DFT results

Calculations on ilmenite-type ZnGeO₃(101̄1) (film 4.1 angstroms in thickness) with HSEsol yield a calculated E_g^dir of 4.035 eV.
With HSE06, we obtain for Ga substituting for Zn in ZnPo in F-43m (1 in 16) (remark: doubtful: the cell isn't fully relaxed) a ΔE_sub of 1.10 eV.
With r2SCAN, we obtain for TlInF3 in I4/mmm a volume per atom of 18.6 Å³ per atom.
Calculations on a neutral carbon interstitial defect (Cᵢ) in Co₂Al₃Si in Fd3̄m, cubic (24 atoms per supercell) with HSE12s yield a density of electronic states g(E) within roughly 0.4 eV on either side of the Fermi level of 0.330 states/eV per atom.
Calculations on HfSeTe(100) in F4̄3m, cubic (film 9.7 angstroms in thickness) with LDA (remark: doubtful: it includes the strain energy of another functional's geometry) yield an E_surf of 0.83 J m-2.
Calculations on SrAg₂Bi₂(100) in P4/nmm, tetragonal (film 4.7 angstroms in thickness) with PBEsol yield a calculated band gap of 0.00 eV.
Calculations on tungsten incorporated on the vanadium sublattice (W_V) in NbVFe₂ in P4/mmm, tetragonal (substituted fraction x = 1/8) with r2SCAN (remark: doubtful) yield a density of electronic states g(E) within roughly 0.4 eV on either side of the Fermi level of 0.827 states/eV per atom, a degree of spin polarisation around E_F of 21.49 %, a total spin magnetic moment of the cell of 19.55 Bohr magnetons and a maximum atom-resolved spin moment of 2.295 Bohr magnetons.
With LDA, we obtain for Y₃Si₂ in P4/mbm, tetragonal a density of electronic states g(E) within roughly 0.4 eV on either side of the Fermi level of 0.851 states/eV per atom, a G_VRH of 52.03 GPa, a polycrystalline Young's modulus (Hill) of 129.9 GPa, a single-crystal elastic constant C11 of 174.4 GPa, a single-crystal elastic constant C12 of 47.06 GPa and a single-crystal elastic constant C13 of 55.90 GPa.
With BEEF-vdW, we obtain for Ga2In2B2AsSb5 in Pmm2 (remark: doubtful: it includes the strain energy of another functional's geometry) an energy relative to the composition-weighted average of Ga₂B₄AsSb₅ and Ga₂In₄AsSb₅ in their Pmm2 forms of 51.46 meV per atom.
Calculations on a sheet of HfPt2Se3Te3 in Cm (2 layers) with HSE06+D3(BJ) yield a calculated E_g^dir of 0.914 eV.
With r²SCAN+rVV10, we obtain for a sheet of PdTeO3 in P21/m (2 layers) a hole effective mass m_h* harmonically averaged over directions of 1.480 m_0.
Calculations on a two-dimensional (2D) nanosheet of HfPt₃Se₈ in C2/m, monoclinic (layer count 2) with HSE06+D3 yield a calculated E_g^dir of 1.373 eV.
Calculations on Pd₃Ni₅ in Cmmm, orthorhombic with EAM (force field) yield a G_VRH of 50.19 GPa, a polycrystalline Young's modulus (Hill) of 135.2 GPa, a highest zone-center phonon frequency of the computed cell of 265.5 cm⁻¹, a Hill-averaged Poisson ratio of 0.347, a longitudinal wave velocity of the polycrystalline aggregate of 4.607 km s⁻¹ and a transverse acoustic velocity v_T in polycrystalline form of 2.230 km s⁻¹.
Calculations on the (0001) surface of Ta in P63/mmc (5.0 Å film) with MS0 yield a density of electronic states g(E) within roughly 0.2 eV on either side of the Fermi level of 1.773 states/eV per atom.
With r²SCAN+rVV10, we obtain for a two-dimensional (2D) nanosheet of Mn₂SnS₆ in C2/m, monoclinic (layer count 2) a maximum atom-resolved spin moment of 3.157 Bohr magnetons.
Calculations on ordered WGe₀.₈Si₁.₂ in I4mm, tetragonal with PBEsol yield a density of electronic states g(E) within roughly 0.4 eV on either side of the Fermi level of 0.189 states/eV per atom, a G_VRH of 177.9 GPa, a polycrystalline Young's modulus (Hill) of 418.3 GPa, a single-crystal elastic constant C11 of 402.2 GPa, a single-crystal elastic constant C12 of 126.8 GPa and a single-crystal elastic constant C13 of 100.2 GPa.
Calculations on ordered Mg₀.₅Zn₀.₅GeP₂ in I4̄, tetragonal with PBEsol yield a theoretical density of 3.577 g cm⁻³, a nearest-neighbor distance averaged over all atoms of 2.356 Å, a lattice parameter along the a axis of 5.569 Å, a cell parameter along the c axis of 10.74 Å and a mean nearest-neighbour (NN) distance of germanium for a coordination number of 4 of 2.334 Å.
Calculations on indium incorporated on the tantalum sublattice (In_Ta) in Ta₂Co in I4/mcm, tetragonal (substituted fraction x = 1/16) with r²SCAN+SOC yield a density of electronic states g(E) within roughly 0.4 eV on either side of the Fermi level of 0.879 states/eV per atom.
With r2SCAN, we obtain for Ta₅Mo₄Pt(101) in P4/mmm, tetragonal (film 6.3 angstroms in thickness) (remark: doubtful) a density of electronic states g(E) within roughly 0.2 eV on either side of the Fermi level of 0.791 states/eV per atom.
Calculations on cobalt incorporated on the ruthenium sublattice (Co_Ru) in RuRh₂Pd in P4/mmm, tetragonal (substituted fraction x = 1/8) with HSE06 (remark: doubtful) yield a total spin magnetic moment of the cell of 5.305 Bohr magnetons.
With PET-OMat-S (machine-learned potential), we obtain for MgCd₃Zn₂Te₂S₄ in Cm, monoclinic a G_VRH of 18.74 GPa, a polycrystalline Young's modulus (Hill) of 49.78 GPa, a highest zone-center phonon frequency of the computed cell of 303.0 cm⁻¹, an energy relative to the composition-weighted average of MgCd₃Zn₂S₆ and MgCd₃Zn₂Te₆ in their Cm forms of 27.03 meV per atom, a Hill-averaged Poisson ratio of 0.329 and a longitudinal wave velocity of the polycrystalline aggregate of 4.015 km s⁻¹.
With PBEsol, we obtain for V₁₁Ru in C2/m, monoclinic a lattice parameter along the a axis of 7.255 Å, a unit-cell edge length b of 12.47 Å and a cell parameter along the c axis of 4.196 Å.
Calculations on the (001) surface of H2InPO5 in P-1 (13.0 Å film) with PET-MAD-S 1.6 (machine-learned potential) yield an E_surf of 0.36 J m-2.
Calculations on ZnSeF in C2, monoclinic with HSEsol yield a calculated band gap of 2.78 eV.
With MACE-MPA-0 (machine-learned potential), we obtain for a neutral copper-on-aluminum antisite (Cu_Al) in HfCuGaAl in Pmmm, orthorhombic (pure-element reservoirs, 32-atom supercell) a defect formation enthalpy ΔH_f of 0.58 eV.
Calculations on CaRhSiN(100) in P4/nmm, tetragonal (film 3.9 angstroms in thickness) with rVV10 (remark: doubtful) yield a density of electronic states g(E) within roughly 0.2 eV on either side of the Fermi level of 0.222 states/eV per atom.
With HSE06, we obtain for a (11-20) film of ScInAl (about 14 Å thick, with Mg for the outermost Al) a WF of 4.16 eV.
With r2SCAN, we obtain for platinum incorporated on the molybdenum sublattice (Pt_Mo) in MoB in C2/c, monoclinic (substituted fraction x = 1/14) a ΔE_sub of 2.08 eV.
Calculations on NaAlPb2O6 in R3 with DD-r²SCANH yield a calculated max. energy gap near E_F of 2.005 eV and a calculated HOMO-LUMO gap of 2.005 eV.
When CoPt (P4/mmm) is measured, the ordered moment is 1.7 μB (for Co, on a powder). Calculations on L10 CoPt with BLYP yield a density of electronic states g(E) within roughly 0.4 eV on either side of the Fermi level of 1.193 states/eV per atom, a degree of spin polarisation around E_F of -56.96 % and a maximum atom-resolved spin moment of 1.828 Bohr magnetons.
With PBEsol, we obtain for Ti6Ta2Mo in P-3 a lattice parameter along the a axis of 7.840 Å, a cell parameter along the c axis of 2.809 Å, a theoretical density of 8.273 g cm⁻³, a nearest-neighbor distance averaged over all atoms of 2.660 Å and a minimum distance between any two atoms of 2.644 Å.
Calculations on calcium incorporated on the sodium sublattice (Ca_Na) (site 4 of 4) in Na₄MgGe₂Se₆ in C2, monoclinic (substituted fraction x = 1/8) with HSE06 (remark: doubtful: it includes the strain energy of another functional's geometry) yield a ΔE_sub of -0.54 eV.